DFT results

We ran revTPSS on TiZrBa2O6 [P4/mmm, #123] (+3% uniaxial strain along [110]) and found that its calculated band gap is 1.8 eV. Experimentally, unstrained TiZrBa2O6 (alloy, Pm-3m) has a band gap of 3.3 eV (diffuse reflectance).
When a sheet of CoCl2 (+2.4% biaxial strain in its plane) is calculated with PBEsol, the largest spin moment on one atom is 2.534 μB.